Calculated properties

[r2SCAN+D4] C6H3N2Br5 in P1, no. 1, no spin: atomic volume = 19 Å³/atom
[PBE] GdPt5 in F-43m, no. 216: bulk modulus B0 = 184 GPa
[r2SCAN] KGaF4 in Cmcm: calculated min. direct gap = 6.73 eV
[r2SCAN+rVV10] hexagonal GST225 in P-3m1, no. 164: density ρ = 6.34 g/cm^3, energy above the convex hull of competing phases = 17 meV atom⁻¹, cohesive energy per atom = 3.00 eV/atom; vs measured: density 6.35 g/cm³ (trigonal, single crystal, X-ray density)
[r2SCAN+rVV10] Rb4Cu4Br11 in P4/mmm: E_f = -1.1 eV/atom
[HSEsol] Cs2Ba3GeCl4 in Immm, no. 71: E_f = -1.8 eV/atom
[r2SCAN] neodymium sesquioxide (Nd2O3) in Pmma, no. 51: atomic volume = 16 Å³/atom; vs measured: Nd2O3 (P321): volume 15.35 Å³/atom (diffraction)
[HSE06] AgAl3Te5 in P21, no. 4: calculated bandgap = 2.3 eV
[HSEsol] YScS3 in Pnma, no. 62: calculated min. direct gap = 2.84 eV, density ρ = 3.71 g/cm^3, energy above the convex hull of competing phases = 9 meV atom⁻¹; vs measured: YScS3 (orthorhombic, Pna21): density 3.63 g/cm³ (single crystal, X-ray density)
[r2SCAN+rVV10] KNa4BiO5 in C2/m, no. 12: E_f = -1.5 eV/atom
[r2SCAN] NaSi2O4(OH) in P1, no. 1: atomic volume = 13 Å³/atom
[r2SCAN+rVV10] RbZnScTe3 in Cmcm: net magnetization = 0.0 μB per atom
[r2SCAN+U] KMnCl3 in Pnma: max. AM spin splitting = 0.02 eV, average AM spin splitting = 0.002 eV, energy of the lowest non-altermagnetic order relative to the lowest altermagnetic order = 0.0 meV per magnetic atom
[r2SCAN+rVV10] Ag2HgS2 in C2/c: density ρ = 6.66 g/cm^3, cohesive energy per atom = 2.74 eV/atom; vs measured: Ag2HgS2 (imiterite, P21/c): density 7.846 g/cm³ (calculated from cell, X-ray)
[r2SCAN+U] Na3Co2O5 in C2/m: density ρ = 4.53 g/cm^3, energy above the convex hull of competing phases = 37 meV atom⁻¹
[r2SCAN+D3] YAl3C3 in P63/mmc, no. 194: atomic volume = 12 Å³/atom
[PBE] Sb3AsO6 in P21, no. 4: net magnetization = 0.0 μB per atom
[r2SCAN] TaPt2Zn in I4/mmm: E_f = -0.6 eV/atom
[r2SCAN] monoclinic double perovskite La2CoFeO6: net magnetization = 0.5 μB per atom
[PBE] Sc6Co2Sn in Immm, no. 71: E_f = -0.4 eV/atom
[r2SCAN+rVV10] NaVF4 in I41md, no. 109: atomic volume = 12 Å³/atom
[r2SCAN+U] Li4Ni3Fe4O11 in I4mm, no. 107: net magnetization = 0.0 μB per atom
[r2SCAN] LaMgCo4 in F-43m: max. atomic moment = 1.65 μ_B, volume magnetization μ0M = 0.68 T, Fermi-level spin polarization magnitude = 77 %, energy change from FM to the most stable non-FM ordering = 24 meV per magnetic atom
[r2SCAN+U] CoMnF4 in Cm, no. 8: atomic volume = 12 Å³/atom
[optB86b-vdW] dipotassium tetrabromopalladate (K2PdBr4) in P4/mmm, no. 123: E_f = -1.2 eV/atom; vs measured: formation enthalpy -938.1 kJ/mol (298.15 K, National Bureau of Standards selected thermochemical value)
[r2SCAN+D4] Si2N2H3Cl13 in P1, no. 1: energy above the convex hull of competing phases = 193 meV atom⁻¹
[r2SCAN] Sc2AlO3N in R3m, no. 160: E_f = -3.1 eV/atom
[r2SCAN+rVV10] bromine(I) chloride (BrCl) in P-1, no. 2: E_f = -0.1 eV/atom
[HSE06] Rb3Ag3Bi2 in R-3m, no. 166: calculated min. direct gap = 1.80 eV
[r2SCAN+U+V] NaV2F6 in P42/mnm, element: V: average Hubbard interaction ⟨U⟩ by the linear-response (LR) method at the r2SCAN level = 5.62 eV, average metal–ligand intersite Hubbard V from linear response (r2SCAN) = 1.33 eV
[PBE] VP2O7 in P21/m, no. 11: atomic volume = 11 Å³/atom; vs measured: VP2O7 (P21): volume 12.38 Å³/atom (diffraction)
[r2SCAN] LiTbMgHg4 in Amm2, no. 38: E_f = -0.4 eV/atom